- orthorhombic CoCuSi$_{2}$ in Pmc2$_{1}$: DFT-PBEsol E$_{f}$ -0.3 eV/atom
- PtCuAl4 in I422: MS2 (remark: doubtful: it includes the strain energy of another functional's geometry) E$_{f}$ -0.5 eV/atom
- fergusonite yttrium niobate: DFT-PBE (remark: doubtful: it includes the strain energy of another functional's geometry) E$_{f}$ -3.2 eV/atom
- Ga2AlPAs2 in Cm: SCAN (remark: doubtful: it includes the strain energy of another functional's geometry) E$_{f}$ -0.5 eV/atom
- trigonal ordered Sn$_{0.25}$Si$_{0.75}$C in P3m1: PET-OMat-S (machine-learned potential) E$_{f}$ 0.1 eV/atom
- trigonal ordered Na$_{0.5}$Li$_{2.5}$Sb in P3m1: MACE-MPA-0+D3(BJ) (machine-learned potential) E$_{f}$ -0.6 eV/atom
- wurtzite ZnTe in P63mc: DFT (LDA) E$_{f}$ -0.4 eV/atom [observed: ZnTe (F-43m): formation enthalpy = -120 kJ/mol (298 K, thermochemical tables)]
- 1T-RhTe2 in P-3m1: DFT-PBE (remark: doubtful: it includes the strain energy of another functional's geometry) E$_{f}$ -0.3 eV/atom
- orthorhombic NbSi$_{4}$Ti in Amm2: DFT-PBEsol (remark: doubtful: it includes the strain energy of another functional's geometry) E$_{f}$ -0.6 eV/atom
- Na2LiGa3S3Se3 in P31m: DFT-PBEsol (remark: doubtful: it includes the strain energy of another functional's geometry) E$_{f}$ -0.8 eV/atom
- orthorhombic ordered Cd$_{0.4}$Hg$_{0.6}$Se$_{0.2}$Te$_{0.8}$ in Imm2: MACE-MPA-0 (machine-learned potential) E$_{f}$ -0.3 eV/atom
- LaY3Ge2I4 in Pm: PBE+D3(BJ) E$_{f}$ -1.5 eV/atom
- monoclinic Al$_{2}$Ga$_{4}$S$_{3}$Se$_{3}$ in Cm: DFT (LDA) E$_{f}$ -0.7 eV/atom
- trigonal SSeSn in P3m1: DFT (LDA) E$_{f}$ -0.4 eV/atom
- tetragonal N$_{3}$Sc$_{2}$Y in P4/mmm: DFT-PBE (remark: doubtful: it includes the strain energy of another functional's geometry) E$_{f}$ -1.8 eV/atom
- tetragonal Hf$_{3}$Si$_{2}$ in P4/mbm: r2SCAN+rVV10 (remark: doubtful: it includes the strain energy of another functional's geometry) E$_{f}$ -0.9 eV/atom